cobalt metal (Fm-3m) by PBEsol → volume per atom 10 A^3/atom [observed: volume = 11.17 Å³/atom (diffraction)]
PdAuCuSn2 (P3m1) by r2SCAN → volume per atom 19 A^3/atom
Cs2SnI3Cl3 (Fmm2) by PBE → volume per atom 43 A^3/atom
Na4IrO4 (I4/m) by PBEsol → volume per atom 13 A^3/atom
alpha-SnO (P4/nmm) by r2SCAN+D3(BJ) → volume per atom 17 A^3/atom [observed: volume = 17.48 Å³/atom (diffraction)]
BaPbSn2O6 (P4/mmm) by SevenNet-l3i5 (machine-learned potential) → volume per atom 14 A^3/atom
Si3Ge (P-4m2) by PET-OMat-S (machine-learned potential) → volume per atom 21 A^3/atom
InAlO3 (R3c) by AM05 → volume per atom 10 A^3/atom
YScAl4N6 (Pm) by PET-MAD-S 1.6 (machine-learned potential) → volume per atom 10 A^3/atom
Si2CGe (P3m1) by PBEsol → volume per atom 15 A^3/atom
Al4As3P (P-43m) by PET-OMat-S+D3(BJ) (machine-learned potential) → volume per atom 22 A^3/atom
In2Te5 (I4/m) by PET-MAD-S 1.6 (machine-learned potential) → volume per atom 36 A^3/atom [observed: In2Te5 (C2/c): volume = 35.19 Å³/atom (diffraction)]